Computed values

Compound; Symmetry; Functional; Remark; net magnetization [μB/atom]; experiment
LiBeH3; Pnma, orthorhombic; DFT-r2SCAN; -; 0.0; -
LaCoAsO; P4/nmm, tetragonal; DFT-r2SCAN; the magnetic order is undecided; 0.2; saturation moment per atom = 0.0875 μB (polycrystal, SQUID magnetisation extrapolated to 0 K)
TiBr2F; P4_2/mmc, tetragonal; r2SCAN+rVV10; the magnetic order is undecided; 0.2; -
6H-BaFeO3; -; r2SCAN+U; -; 0.0; BaFeO3 (cubic perovskite, Pm-3m): saturation moment per atom = 0.7 μB (powder, in a saturating field, magnetisation)
lanthanum orthoferrite (LaFeO3); -; PBE+U; -; 0.0; saturation moment per atom = 0.0088 μB (orthorhombic perovskite, single crystal, in a saturating field, weak ferromagnetic moment of canted antiferromagnet)
Cu2TeS3; Cc, monoclinic; HSEsol; -; 0.0; -
tin(II) bromide; Pbcn, orthorhombic; r2SCAN+rVV10; -; 0.0; -
NaLaBe4N4; I4/mcm, tetragonal; r2SCAN+rVV10; -; 0.0; -